Calculated properties

r²SCAN run on Al1 Rh2 [I4/mmm, tetragonal] finished: DOS near EF (about ±0.2 eV) = 1.016 states/eV per atom, mean magnitude of the group velocity on the Fermi surface = 3.349 10⁵ m/s
GGA-PBEsol run on ZrTiSi2 [P21/m], +2% biaxial strain in the (100) plane finished: DOS near EF (about ±0.2 eV) = 0.291 states/eV per atom, strain energy per atom = 12.04 meV per atom, average in-plane normal stress (+ tensile, − compressive) = 5.854 GPa
DFT-LDA run on O3 Pb1 Ti1 [P4mm, tetragonal] finished: atomic volume = 12 Å³ per atom; vs experimental value: volume = 12.63 Å³/atom (diffraction)
revTPSS run on Zr4C3N [R-3m], -2.25% biaxial strain in the (0001) plane, other dimensions held finished: DOS near EF (about ±0.2 eV) = 0.177 states/eV per atom
GGA-PBEsol run on As2 Au1 Co1 Si2 [R3m, rhombohedral], cell parameters taken from CoZnSi₂As₂ finished: DOS near EF (about ±0.2 eV) = 0.527 states/eV per atom
PET-MAD-S 1.6 (machine-learned potential) run on Cd1 Pb1 Te2 [Pmn2₁, orthorhombic] (remark: doubtful: it relaxed to a cell whose proportions differ from the given one's by over 8%) finished: E_f = -0.5 eV atom⁻¹
PET-OMat-S (machine-learned potential) run on Hf3 N6 Nb2 Ti1 [P3̄m1, trigonal] finished: atomic volume = 11 Å³ per atom
PET-OMat-S (machine-learned potential) run on CaCuV4O12 [P-1], +0.75% biaxial strain in the (001) plane finished: strain energy per atom = 0.361 meV per atom, average in-plane normal stress (+ tensile, − compressive) = 0.590 GPa
r²SCAN run on Be1 Cd1 Se2 Te2 Zn2 [Cmm2, orthorhombic] finished: ρ = 5.410 g cm⁻³, mean nearest-neighbour distance = 2.441 Å, unit-cell parameter a = 8.371 Å, cell length b = 8.390 Å, lattice parameter c = 5.815 Å, average of the 4 shortest interatomic distances from the Be site = 2.390 Å
PET-OMat-S (machine-learned potential) run on cubic perovskite SrCoO3 [Pm-3m] finished: atomic volume = 12 Å³ per atom; vs experimental value: volume = 11.23 Å³/atom (diffraction)
PBE+D3(BJ) run on TaWMo2Se8 [Pmm2], -2.4% biaxial strain in the (010) plane finished: atomic volume = 19 Å³ per atom
PET-MAD-S 1.6 (machine-learned potential) run on Al1 As4 Ga3 [Pm, monoclinic], -1% biaxial strain parallel to (001) finished: strain energy per atom = 2.300 meV per atom, average in-plane normal stress (+ tensile, − compressive) = -1.639 GPa
DFT-LDA run on Sn2S2SeTe [P3m1], +3.38% shear strain between [11-20] and [1-100] finished: DOS near EF (about ±0.2 eV) = 0.248 states/eV per atom
GGA-PBE run on Mo6 W1 [R3̄, rhombohedral] finished: DOS near EF (about ±0.2 eV) = 0.611 states/eV per atom
GW (G0W0@PBE) run on Ga1 Na1 Se2 [I4/mcm, tetragonal], cell parameters taken from NaGaTe₂ finished: calculated minimum direct band gap = 2.523 eV
SevenNet-l3i5 (machine-learned potential) run on Zr4TiO10 [R-3m] finished: lowest Γ-point phonon frequency excluding acoustic modes (imaginary reported as negative) = -198.9 1/cm
GGA-PBEsol run on Mn2 Ni1 S2 Se1 [P3m1, trigonal], +1% biaxial strain parallel to (112̄0) (remark: doubtful) finished: out-of-plane strain ε⊥ for the (112̄0) orientation = -0.789 %
HSE run on Hg2 Se3 Te3 Zn4 [P3m1, trigonal], shear strain of +6.75% between the [112̄0] and [0001] directions finished: calculated minimum direct band gap = 0.317 eV
PET-OMAD-S (machine-learned potential) run on rock-salt RbI [Fm3̄m, cubic], pressure: 3 GPa finished: atomic volume = 41 Å³ per atom; vs experimental value: RbI (Fm-3m) at ambient pressure: volume = 49.47 Å³/atom (diffraction)
HSE run on As2 Ni1 [C2/c, monoclinic] (remark: doubtful: the k-points may have missed a band edge, or a crossing of bands) finished: calculated energy band gap = 1.2 eV; vs experimental value: As2 Ni1 (β, rammelsbergite, marcasite type, Pnnm): band gap = 0.05 eV (ceramic, approximate thermal gap from 400-500 K data, sintered sample, resistivity versus temperature)
GLLB-SC run on Mo2 Se1 Te3 [P6̄m2, hexagonal], +1% biaxial strain in (0001), no Poisson relaxation finished: calculated minimum direct band gap = 0.606 eV
HSE run on B1 N2 Sc1 [P6̄m2, hexagonal] (remark: doubtful: the k-points may have missed a band edge, or a crossing of bands) finished: calculated energy band gap = 0.2 eV
GGA-PBEsol run on V3Mn3Sn2 [P-6m2], -0.8% biaxial strain in the (0001) plane finished: atomic volume = 14 Å³ per atom
r²SCAN run on KYS2 [R-3m] finished: atomic volume = 26 Å³ per atom; vs experimental value: volume = 25.54 Å³/atom (293 K, diffraction)